Formula & Symmetry & Method & Result & experiment \\
\hline
BaLaCrTiO₆ & F4̄3m & r2SCAN+U & largest sphere-integrated spin magnetic moment 2.36 μ_B & - \\
YSc₅In₄ & P4/mmm & r2SCAN meta-GGA & largest sphere-integrated spin magnetic moment 0.44 μ_B & - \\
V₂O₃F & Cmcm & r2SCAN+U & largest sphere-integrated spin magnetic moment 1.45 μ_B; relative energy of the lowest-lying non-altermagnetic spin structure (lowest altermagnet taken as zero) -25 meV per magnetic atom & - \\
K₂MoBr₅Cl & C2 & r2SCAN+U+rVV10 & largest sphere-integrated spin magnetic moment 1.46 μ_B & - \\
CoVTe₄ & P2/m & r2SCAN+rVV10 & largest sphere-integrated spin magnetic moment 1.70 μ_B & - \\
Ba₃ScRu₂O₉ & P3̄m1 & r2SCAN meta-GGA & largest sphere-integrated spin magnetic moment 1.29 μ_B & - \\
CrN & I4/m & r2SCAN meta-GGA & largest sphere-integrated spin magnetic moment 1.58 μ_B; relative energy of the lowest-lying non-altermagnetic spin structure (lowest altermagnet taken as zero) -164 meV per magnetic atom & CrN (orthorhombic antiferromagnetic, Pnma): ordered moment = 2.36 μB (for Cr, neutron diffraction) \\
PuOsB4 & Pbam & r2SCAN meta-GGA & largest sphere-integrated spin magnetic moment 4.30 μ_B; relative energy of the lowest-lying non-altermagnetic spin structure (lowest altermagnet taken as zero) -94 meV per magnetic atom & - \\
TiVIn₂ & P4/mmm & r2SCAN meta-GGA & largest sphere-integrated spin magnetic moment 2.40 μ_B & - \\